Calculated properties

FeI2 (P-3m1) by HSE06 → spin contribution to the Fe magnetic moment 3.65 μB [experiment: ordered moment 3.7 μB (for Fe)]
SnTl₂S₃ (C2/m) by r2SCAN0 → calculated smallest direct gap 2.56 eV [experiment: band gap 1.44 eV (monoclinic)]
olivine ZnTm₂S₄, r2SCAN-optimized structure by r2SCANh (remark: 4f levels left out) → calculated energy gap 3.39 eV [experiment: band gap 3.6 eV (olivine type)]
schreibersite (Fe₃P) by BLYP → bulk modulus 152 GPa [experiment: bulk modulus 159 GPa (tetragonal schreibersite, powder, 300 K, synchrotron X-ray diffraction in diamond anvil cell)]